First-principles data

Co2GeMn (space group #225), -3% equibiaxial strain in (001) by MS-PBEl -> density of states N(E) averaged over approximately EF ± 0.2 eV 0.320 states/eV per atom, average vF 4.996 10⁵ m/s, spin polarization near the Fermi level 98.40 %, maximum local spin moment 3.093 μ_B, energy relative to the unstrained structure 20.18 meV per atom, ⟨σ∥⟩ (tension positive) -8.890 GPa [measured: unstrained Co2GeMn (Fm-3m): ordered moment = 3.25 μB (for Mn, XMCD)]
O11Sr4Zr4 (space group #38) by HSE06 hybrid DFT -> ΔEf -3.29 eV atom⁻¹
Mo3RuIrPt (space group Amm2), at 4 GPa by r2SCAN meta-GGA -> maximum first-shell Pt–neighbour separation r_max 2.830 Å, (V − V0)/V0 -1.274 %
YNiGe (space group P63/mmc) by PET-OMat-S (machine-learned potential) -> ΔEf -0.77 eV atom⁻¹